Simulation summary

C26H12Br4FeO2S12 (C2/c, #15), +2% biaxial strain in the (001) plane
functional: r2SCAN+D3(BJ)
a: 40.36 angstrom
b-axis length: 7.048 angstrom
cell length c: 12.71 angstrom
ρ_calc: 2.141 g/cm³
average nearest-neighbor distance: 1.402 angstrom
minimum distance from H to its nearest neighbors: 1.080 angstrom
experiment: C26H12Br4FeO2S12 (C2/c): a = 39.69, b = 7.01, c = 13.14 Å (296.1 K, X-ray diffraction, on the paper's own axes)

NbAs2 (C2/m, #12), -2% biaxial strain in the (100) plane
functional: r²SCAN
a: 9.388 angstrom
b-axis length: 3.346 angstrom
cell length c: 7.679 angstrom
ρ_calc: 7.609 g/cm³
average nearest-neighbor distance: 2.596 angstrom
minimum distance from As to its nearest neighbors: 2.442 angstrom
experiment: NbAs2 (C2/m): a = 9.354, b = 3.381, c = 7.799 Å (on the paper's own axes); unstrained NbAs2 (monoclinic, C2/m): density = 7.41 g/cm³

RbSbTe2 (R3m, #160)
functional: PBEsol
a: 4.446 angstrom
cell length c: 25.55 angstrom
ρ_calc: 5.265 g/cm³
average nearest-neighbor distance: 3.211 angstrom

Al4PAs3 (Amm2, #38)
functional: r²SCAN
a: 3.977 angstrom
b-axis length: 7.955 angstrom
cell length c: 11.25 angstrom
ρ_calc: 3.393 g/cm³
average nearest-neighbor distance: 2.417 angstrom

Mn2Mo3Pt2Ni3 (P4/mmm, #123), -2% biaxial strain in the (110) plane
functional: PBEsol
a: 2.682 angstrom
cell length c: 18.07 angstrom
ρ_calc: 12.33 g/cm³
average nearest-neighbor distance: 2.537 angstrom
minimum distance from Mo to its nearest neighbors: 2.560 angstrom
longest Mo bond length in the first coordination shell: 2.780 angstrom

Np (Im-3m, #229)
functional: PBEsol
a: 3.232 angstrom
ρ_calc: 23.31 g/cm³
average nearest-neighbor distance: 2.799 angstrom
experiment: Np (α, Pnma): density = 20.2 g/cm³ (293 K)

MoSnS2Se2 (R3m), at 3 GPa
functional: r2SCAN+D3(BJ)
a: 3.425 angstrom
cell length c: 35.75 angstrom
ρ_calc: 5.992 g/cm³
average nearest-neighbor distance: 2.532 angstrom
average distance from the Mo site to its 6 nearest neighbors: 2.506 angstrom

LaSc3Co4Ge2Si2 (I4mm), -1% biaxial strain in the (001) plane
functional: r²SCAN
a: 5.395 angstrom
cell length c: 13.89 angstrom
ρ_calc: 5.838 g/cm³
average nearest-neighbor distance: 2.469 angstrom
minimum distance from Si to its nearest neighbors: 2.287 angstrom
longest Si bond length in the first coordination shell: 2.307 angstrom

Mo2Ag3Co3 (Amm2, #38), -3% uniaxial strain along [010]
functional: PBEsol
a: 4.328 angstrom
b-axis length: 5.184 angstrom
cell length c: 9.904 angstrom
ρ_calc: 10.35 g/cm³
average nearest-neighbor distance: 2.447 angstrom
minimum distance from Mo to its nearest neighbors: 2.274 angstrom

layered LiCrO2 (R-3m, #166)
functional: PBEsol
remark: not the ground state
a: 2.913 angstrom
cell length c: 14.18 angstrom
ρ_calc: 4.348 g/cm³
average nearest-neighbor distance: 2.023 angstrom
minimum distance from Li to its nearest neighbors: 2.127 angstrom
longest Li bond length in the first coordination shell: 2.127 angstrom
experiment: a = 2.896, c = 14.34 Å (layered)

SbNS2F6 (C2/m, #12), at 4 GPa
functional: HSE06+D3
a: 9.302 angstrom
cell length c: 5.160 angstrom
ρ_calc: 3.565 g/cm³
average nearest-neighbor distance: 1.764 angstrom
volume strain ε_V: -17.14 %
experiment: SbNS2F6 (C2/m): a = 9.74, b = 6.644, c = 5.334 Å (single crystal, 183.2 K, single-crystal X-ray diffraction, on the paper's own axes)

SnZnSSe (P3m1), +1% biaxial strain in the (0001) plane
functional: r2SCAN+rVV10
a: 3.896 angstrom
cell length c: 15.77 angstrom
ρ_calc: 4.729 g/cm³
average nearest-neighbor distance: 2.493 angstrom
minimum distance from Se to its nearest neighbors: 2.707 angstrom
longest Se bond length in the first coordination shell: 2.709 angstrom

As2SO2 (P1, #1)
functional: HSE06+D3
a: 9.997 angstrom
b-axis length: 4.466 angstrom
cell length c: 5.056 angstrom
ρ_calc: 3.492 g/cm³
average nearest-neighbor distance: 1.887 angstrom

Co4PtAl5 (P4/mmm, #123), +0.8% biaxial strain in the (001) plane
functional: r²SCAN
a: 2.827 angstrom
cell length c: 14.97 angstrom
ρ_calc: 7.852 g/cm³
average nearest-neighbor distance: 2.477 angstrom
minimum distance from Pt to its nearest neighbors: 2.677 angstrom
longest Pt bond length in the first coordination shell: 2.827 angstrom

Fe3Ni5 (R-3m, #166)
functional: r²SCAN
a: 2.498 angstrom
cell length c: 48.97 angstrom
ρ_calc: 8.679 g/cm³
average nearest-neighbor distance: 2.492 angstrom
minimum distance from Fe to its nearest neighbors: 2.490 angstrom
longest Fe bond length in the first coordination shell: 2.513 angstrom

SnPt2Se6 (C2/m, #12)
functional: r2SCAN+D3(BJ)
a: 11.80 angstrom
b-axis length: 3.746 angstrom
cell length c: 10.36 angstrom
ρ_calc: 7.763 g/cm³
average nearest-neighbor distance: 2.529 angstrom
∠(a, c) of the conventional cell: 113.4 deg

Zn3N2 (Fmmm), -1.2% uniaxial strain along [001]
functional: r²SCAN
a: 4.378 angstrom
b-axis length: 4.391 angstrom
cell length c: 12.07 angstrom
ρ_calc: 6.416 g/cm³
average nearest-neighbor distance: 1.942 angstrom
minimum distance from Zn to its nearest neighbors: 1.828 angstrom
experiment: unstrained Zn3N2 (cubic, Ia-3): density = 6.4 g/cm³ (calculated from crystal structure)

HgTe (P6_3/mmc, #194)
functional: PBEsol
a: 4.856 angstrom
cell length c: 6.612 angstrom
ρ_calc: 8.072 g/cm³
average nearest-neighbor distance: 2.804 angstrom
experiment: HgTe (zincblende, F-43m): density = 8.08 g/cm³

Ir3PtCu (R3m, #160), at 2.5 GPa
functional: r²SCAN
a: 2.719 angstrom
cell length c: 32.67 angstrom
ρ_calc: 19.89 g/cm³
average nearest-neighbor distance: 2.645 angstrom
average distance from the Ir site to its 12 nearest neighbors: 2.702 angstrom

TiSiGe (Fdd2), +3% uniaxial strain along [100]
functional: r²SCAN
a: 5.058 angstrom
b-axis length: 8.575 angstrom
cell length c: 8.427 angstrom
ρ_calc: 5.401 g/cm³
average nearest-neighbor distance: 2.582 angstrom
minimum distance from Si to its nearest neighbors: 2.580 angstrom

CsNa2TaSe3S (Cm, #8)
functional: HSE06
a: 9.293 angstrom
b-axis length: 10.76 angstrom
cell length c: 6.898 angstrom
ρ_calc: 3.977 g/cm³
average nearest-neighbor distance: 2.624 angstrom
∠(a, c) of the conventional cell: 130.4 deg

TaNb2WSe8 (Imm2, #44)
functional: r2SCAN+rVV10
a: 3.426 angstrom
b-axis length: 25.57 angstrom
cell length c: 5.942 angstrom
ρ_calc: 7.545 g/cm³
average nearest-neighbor distance: 2.575 angstrom

thiourea (CH4N2S) phase VI, at 2 GPa
functional: r2SCAN+D3(BJ)
a: 6.760 angstrom
b-axis length: 24.35 angstrom
cell length c: 5.433 angstrom
ρ_calc: 1.696 g/cm³
average nearest-neighbor distance: 1.140 angstrom
minimum distance from S to its nearest neighbors: 1.704 angstrom

In2Ga2STe3 (P3m1, #156)
functional: r2SCAN+D3(BJ)
a: 4.083 angstrom
cell length c: 17.01 angstrom
ρ_calc: 5.303 g/cm³
average nearest-neighbor distance: 2.616 angstrom